According to DFT (PBE), the (112̄0) surface of La2 Mg1 O6 Ti1 (R3̄) (5.6 Å thick) has a VBM depth below vacuum of 5.76 eV.
At the DFT (PBE) level, the (112̄0) surface of Ge3 Sn1 (R3m) (6.4 Å slab, dangling bonds saturated with H) shows a VBM depth below vacuum of 4.66 eV.
According to r2SCAN+rVV10, a sheet of Ga3 H2 P3 (R3m) (1-layer-thick film) (remark: doubtful) has a VBM depth below vacuum of 3.64 eV.
At the DFT (PBE) level, the (0 1 0) surface of As5 Ga1 In4 (Imm2) (10.8 Å thick) shows a VBM depth below vacuum of 4.86 eV.
At the DFT (PBEsol) level, the (1 0 0) surface of Cd3 Se1 Te2 (Imm2) (9.0 Å thick) shows a VBM depth below vacuum of 5.41 eV.
At the DFT-LDA level, a sheet of TiS3 shows a VBM depth below vacuum of 5.54 eV.
According to PBE+D2, a sheet of 3R-MoS2 (R3m) (2 layers) (remark: doubtful) has a VBM depth below vacuum of 5.34 eV. When MoS2 (2H monolayer, P63/mmc) is measured, the ionisation energy is 6.02 eV (monolayer, UPS).
According to DFT (PBEsol), the (100) surface of ZrO2 (Pca21) (5.3 Å film) has a VBM depth below vacuum of 7.32 eV.
At the PBEsol+D3(BJ) level, a sheet of GaSe (P-6m2) (2 layers) shows a VBM depth below vacuum of 5.49 eV. When GaSe (P-6m2) is measured, the ionisation energy is 5.4 eV (ultraviolet photoemission in ultrahigh vacuum).
At the r2SCAN meta-GGA level, the (100) surface of AlNbO4 (P21) (14.6 Å film) shows a VBM depth below vacuum of 7.81 eV.
At the DFT-LDA level, the (1 0 0) surface of C1 Na4 O6 Zr1 (C2) (9.3 Å thick) shows a VBM depth below vacuum of 4.54 eV.
According to HSE06@PBE, the (112̄0) surface of Al2 As1 P1 (R3m) (13.8 Å thick) has a VBM depth below vacuum of 5.90 eV.